Simulation summary

Crystal  Symmetry  System  lab value  Functional  Remark  Mean atomic volume [Å^3/atom]
In6AlAs4Sb3  R3m  -  -  SCAN  -  30.2
In3Ga2AlN6  P3m1, #156  uniaxial strain ε = -0.5% along [0001]  -  PET-MAD-S 1.6+D3(BJ) (machine-learned potential)  -  13.1
open-framework Si (Si24)  Cmcm  +3% biaxial strain in the (100) plane  unstrained Si (Fd-3m): volume 20.02 Å³/atom (diffraction)  GFN1-xTB (tight binding)  -  24.8
wurtzite GaAs  P63mc  -2.25% uniaxial strain along [11-20]  unstrained GaAs (F-43m): volume 22.59 Å³/atom (diffraction)  GFN1-xTB (tight binding)  -  23.8
Al4NPAs2  Pmm2  -  -  PBE+D3(BJ)  -  19.9
MgZn7Se8  Pm, #6  -  -  PBEsol  -  22.9
Ta5B6  Cmmm, #65  -  volume 10.61 Å³/atom (diffraction)  PBEsol  -  10.5
Cs6Fe2O5  C2/m, #12  -  -  PBE+U  -  27.1
CsHSO4  P21/c, #14  uniaxial strain ε = -1.6% along [100]  unstrained CsHSO4 (P21/c): volume 16.34 Å³/atom (diffraction)  SevenNet-0 (machine-learned potential)  -  17.4
AgCoO2  P4/mmm, #123  -  -  PBE  not the ground state  11.5
Nb3W2Mo  P3m1, #156  uniaxial strain ε = -1.6% along [11-20]  -  PBE  -  16.8
ZrNbHf2Si4  Pmmm, #47  -  -  PET-OMat-S (machine-learned potential)  -  17.4
Pb2CGe  P3m1, #156  -  -  PET-OMat-S (machine-learned potential)  -  23.3
Ba2SnTiO6  Pmm2  -  -  rigid-ion Morse (force field)  doubtful  13.4
W3Mo2  Fmmm, #69  (100) in-plane biaxial strain of -2.4%  -  EAM (force field)  -  15.4
Ag2Au2TeSe  Amm2, #38  -  -  PW91  doubtful: it relaxed to a cell whose proportions differ from the given one's by over 8%  25.1